First-principles data

crystal, symmetry, system, method, remark, result, measured
WNi5Cu3, "Pmmn, orthorhombic", (001) surface, RPBE, -, RPBE adsorption energy of H -0.18 eV; RPBE adsorption energy of OH -0.10 eV; RPBE adsorption energy difference ΔE_H − ΔE_OH -0.08 eV, -
BiInO4, "P2/c, monoclinic", (110) surface, DFT (r2SCAN), -, surface energy γ 0.97 J m⁻², -
Zn3SbTe2, "Cmc21, orthorhombic", (010) surface, r²SCAN+rVV10, -, surface energy γ 0.42 J m⁻², -
Sr3AlHO4, "I4/mcm, tetragonal", -, hybrid DFT (HSE06), -, calculated E_g^dir 6.09 eV, -
rocksalt hafnium carbide, -, -, r²SCAN+rVV10, -, B_0 250 GPa, bulk modulus 241 GPa (298 K)
Ca2FeAlO6, P21/c, -, DFT (r2SCAN), -, shear elastic modulus 106 GPa; elastic modulus 269 GPa, -
rocksalt zinc oxide, "Fm-3m, cubic", (100) surface, DFT (r2SCAN), -, surface energy γ 0.85 J m⁻², -
Hf3Zr4TaC4N4, "R-3m, rhombohedral", -, DFT (r2SCAN), -, crystal density 10.14 g/cm3; ΔE vs. competing phases 8 meV atom⁻¹; cohesive energy (E_coh) 7.71 eV atom⁻¹; DOS at E_F 0.25 per eV per atom, -
Ba3HfO5, "I4/mcm, tetragonal", -, an estimate of Ce³⁺'s light (r²SCAN+U ΔSCF and a learned potential's force constants), in a strongly distorted host, estimated Stokes shift of the Ce³⁺ emission 0.83 eV; estimated PL linewidth of each Ce(III) doublet component at T = 300 K 363 meV, -
ZnGa2SiAs4, "I-42m, tetragonal", -, DFT (r2SCAN), -, net magnetization 0.00 μ_B/atom, -
Ag2Be3O4, "R-3m, rhombohedral", "neutral oxygen vacancy, O-rich regime", DFT (r2SCAN), -, formation energy 4.36 eV, -
AgGaTe2 (silver gallium telluride), "Pna21, orthorhombic", -, r²SCAN+rVV10, -, cell volume per atom 30.2 Å3/atom, AgGaTe2 (I-42d): volume 29.51 Å³/atom (diffraction)